Calculated properties

Task: estimate the DFT-PBEsol result for AlInP$_{2}$ (P-4m2) (P = 2 GPa) (remark: without LO-TO splitting).
Answer: highest zone-center phonon 433 cm-1

Task: estimate the DFT-r2SCAN result for Rb2TeCl2Br4 (I4/m).
Answer: formation energy -1.37 eV/atom

Q: What does DFT-HSE06 give for Al$_{3}$NiRu$_{2}$ (P4/mmm) (same cell size and shape as Ru$_{2}$RhAl$_{3}$)?
A: The calculated band gap is 0.00 eV.

Task: estimate the DFT-HSE06 result for Pd$_{2}$Ge (I4/mmm) (remark: doubtful: it includes the strain energy of another functional's geometry).
Answer: formation energy -0.60 eV/atom

Q: What does DFT-HSE06 give for TiPtAl2 (P4/mmm) (on the lattice of TiCuAl2)?
A: The density of states within about 0.2 eV of the Fermi level is 0.318 states/eV per atom and the mean Fermi velocity is 7.446 10⁵ m/s.

Task: estimate the DFT-HSE06 result for Ge$_{2}$SeS$_{2}$ (Cc).
Answer: calculated band gap 2.15 eV

Q: What does DFT-r2SCAN give for PtCoB$_{2}$ (Amm2)?
A: The lowest optical phonon at the zone centre (negative if imaginary) is 169.0 cm⁻¹.

Task: estimate the AM05 result for GaLaSe$_{2}$ (P2$_{1}$).
Answer: calculated band gap 0.52 eV

Task: estimate the DFT-r2SCAN result for AlAgSiTe$_{3}$Se (P1).
Answer: density 5.005 g/cm³, mean distance to the nearest neighbour 2.479 Å, lattice constant a 6.055 Å, lattice constant b 6.141 Å, lattice constant c 6.977 Å and mean distance from Te to its 3 nearest neighbours 2.656 Å

Task: estimate the DFT-HSE06 result for SnLiKS$_{2}$ (C2/m) (P = 2 GPa).
Answer: calculated smallest direct gap 2.513 eV

Task: estimate the DFT-PBEsol result for Cu$_{2}$AlTi (P4/nmm) (same cell size and shape as TiNiCu$_{2}$).
Answer: density of states within about 0.2 eV of the Fermi level 0.528 states/eV per atom

Q: What does DFT-r2SCAN give for Rh2PtInB (P4/mmm) (remark: doubtful: the average over energy may be far from the value at the Fermi level itself, and can even change the other way)?
A: The density of states within about 0.2 eV of the Fermi level is 0.155 states/eV per atom.

Q: What does rVV10 give for SnHfSe$_{2}$Te$_{2}$ (P-3m1) (remark: without LO-TO splitting)?
A: The highest zone-center phonon is 223 cm-1.

Q: What does HISS give for CrMoB$_{2}$ (Amm2)?
A: The volume is 9.1 Å³/atom.

Q: What does r²SCAN+D3(BJ) give for Mg2LuNbO6 (R3) (remark: doubtful: it includes the strain energy of another functional's geometry)?
A: The formation energy is -3.23 eV/atom.

Q: What does MACE-MPA-0 (machine-learned potential) give for Sr6SnSiO2 (Fm-3m) (remark: doubtful: the cell and its end members may not have kept one structure)?
A: The energy of mixing from Sr3SnO and Sr3SiO in the Pm-3m structure is 2.888 meV/atom.

Q: What does DFT-PBEsol give for Au$_{2}$GeSe$_{3}$ (Cc)?
A: The hole mass (harmonic mean over directions) is 0.640 m_e, the shear modulus (Hill average) is 14.53 GPa, the Young's modulus (Hill average) is 37.33 GPa, the Poisson's ratio (Hill average) is 0.285 and the longitudinal speed of sound in a polycrystal is 2.421 km/s.

Task: estimate the r²SCAN+SOC result for ε-SnAg$_{3}$ (Pmmn) (-1.5% axial strain in the [010] direction) (remark: doubtful).
Answer: density of states within about 0.2 eV of the Fermi level 0.256 states/eV per atom

Task: estimate the HSE06+D3(BJ) result for SO$_{3}$ (P2$_{1}$/c) (biaxially strained by +2.25% in the (001) plane) (remark: without LO-TO splitting).
Answer: highest zone-center phonon 1561 cm-1

Q: What does DFT-r2SCAN give for cubic AlAs (+3% axial strain in the [110] direction) (remark: without LO-TO splitting)?
A: The highest zone-center phonon is 357 cm-1.
When unstrained AlAs (zinc blende, F-43m) is measured, the highest zone-centre phonon is 363 cm⁻¹ (Raman).

Task: estimate the DFT-PBEsol result for HfZrCSe (P63mc) (remark: without LO-TO splitting).
Answer: highest zone-center phonon 581 cm-1

Q: What does DFT-PBEsol give for Zn$_{4}$Au (I4/mmm)?
A: The density of states within about 0.2 eV of the Fermi level is 0.241 states/eV per atom.

Task: estimate the DFT-PBEsol result for Mo$_{2}$TaZr (Fm-3m).
Answer: resistivity at 300 K 11.0 μΩ cm

Q: What does DFT-PBEsol give for Hg$_{3}$CdSSe$_{3}$ (Pm)?
A: The formation energy is -0.29 eV/atom.

Q: What does PET-OMAD-S+D3(BJ) (machine-learned potential) give for Sc2InGa3N6 (P-3m1)?
A: The elastic constant C44 is 96.21 GPa, the Poisson's ratio (Hill average) is 0.278, the longitudinal speed of sound in a polycrystal is 7.387 km/s, the transverse speed of sound in a polycrystal is 4.099 km/s and the elastic Debye temperature is 625.1 K.

Task: estimate the DFT-r2SCAN result for Zn$_{2}$SrBa$_{3}$P$_{2}$Sb$_{2}$ (Pm).
Answer: calculated band gap 0.73 eV

Q: What does DFT-r2SCAN give for Cu$_{3}$W (Pmm2)?
A: The volume is 12.8 Å³/atom.

Q: What does DFT-r2SCAN give for Pd$_{6}$MgCa (P4/mmm)?
A: The volume is 16.1 Å³/atom.

Q: What does r²SCAN+D3(BJ) give for AsCl$_{2}$Br (P1)?
A: The volume is 31.7 Å³/atom.

Task: estimate the DFT-PBEsol result for LaNbO4 (P2/c).
Answer: static dielectric constant 18.2
In the lab, LaNbO4 (C2/c) shows a static permittivity of 20 (ceramic, microwave frequency).

Task: estimate the DFT-r2SCAN result for NbWSiGe (Pmm2).
Answer: volume 16.0 Å³/atom

Q: What does DFT-PBEsol give for In$_{2}$CdS$_{4}$ (I-42m) (same cell size and shape as CdIn$_{2}$Se$_{4}$) (remark: doubtful)?
A: The static dielectric constant is 10.0.
Experimentally, unstrained In2CdS4 (Fd-3m) has a static permittivity of 17.